First-principles data

Crystal	Symmetry	Case	experiment	Method	Remark	Calculated bandgap [eV]
AlScO3	C2/m, no. 12	-	-	GGA-PBE	-	4.2
rhombohedral LaAlO3	R-3c	at 12 GPa	LaAlO3 (perovskite, R-3c) at ambient pressure: band gap = 5.6 eV	GGA-PBE	-	4.0
SiGe	Pmma	-	Si0.5Ge0.5 (alloy, amorphous): optical gap = 1.43 eV (film, hydrogenated a-Si,Ge:H, about 50 at.% Ge, magnetron sputtered, Tauc plot)	GW (G₀W₀@PBE)	-	0.8
HfTaSi	Amm2	-1.5% uniaxial strain along [010]	-	GGA-PBE	-	0.0
CuCa2O3	Immm, no. 71	-	band gap = 1.7 eV (electron spectroscopy)	GGA-PBE	-	0.0
ZnCd5S5Se	P3m1, no. 156	at a pressure of 1 GPa	-	HSE06@PBE	-	1.6
ordered Zr0.5Ti0.5S2	P-4m2, no. 115	at a pressure of 2 GPa	-	GGA-PBEsol	doubtful: the gap is so narrow that the bands may be crossed or inverted	0.1
In2Ag9Au	Cmmm, no. 65	under uniaxial strain of +1.6% in the [100] direction, other dimensions fixed	-	r²SCAN	-	0.0
In3P2Sb	P3m1, no. 156	-1% (0001) biaxial strain	-	DFT-LDA	-	0.0
AuAlCl4	C2/m	at 4 GPa	-	HSE06@PBE	-	2.9
MgZn3S2Se2	P3m1	-	-	WC	-	1.7
InAgTe2	R-3m, no. 166	-	InAgTe2 (chalcopyrite, I-42d): band gap = 0.95 eV	HSEsol	-	0.0
YScInN3	P-3m1	P-3m1 order with 33% unlike pairs	-	GGA-PBEsol	-	1.1
TiW2HfO8	Pmmm, no. 47	-1.6% (010) biaxial strain	-	LAK	-	0.0
Ag4Sn	Ccce	-	-	GGA-PBEsol	-	0.0
B11 ZrAg	P4/nmm	-	-	r²SCAN	-	0.0
cristobalite-type GeO2	P41212, no. 92	-0.8% (001) biaxial strain	unstrained GeO2 (rutile, P42/mnm): band gap = 4.68 eV	HSE	-	5.0
HfFe2PbO6	R3, no. 146	-	-	PW91	-	1.0
M'-type TaLuO4	-	-	-	SCAN	-	4.5
MoNaK2F6	Fm-3m, no. 225	-	-	rSCAN	-	2.9
NiTiO3	R3c	+1% biaxial strain in the (0001) plane	-	GGA-PBE	-	1.2
PtZrS4	P2/m, no. 10	-	-	GW (G₀W₀@PBE)	-	1.3
cubic ZrBaO3	-	uniaxially strained by +1.2% along [001]	unstrained ZrBaO3 (cubic perovskite, Pm-3m): band gap = 4.8 eV (powder, UV-visible spectroscopy)	GGA-PBEsol	-	3.1
Ta2CN	P-6m2, no. 187	uniaxially strained by +2.4% along [0001]	-	BLYP	-	0.0